Formula; Space group; System; Method; Volume [A^3/atom]; measured
Ga₃PAs₂; P3m1; -; r2SCAN+D3(BJ); 21.8; -
NiFe₃B₂; Cmcm; +2% biaxial strain in the (001) plane; PBEsol; 8.8; -
C54 TiGe₂; Fddd; +1.5% uniaxial strain along [010]; MACE-MPA-0 (machine-learned potential); 16.2; unstrained TiGe2 (Fddd): volume 15.97 Å³/atom (diffraction)
Sn₅C₄Ge; R3m; at 2.5 GPa; SevenNet-0 (machine-learned potential); 18.0; -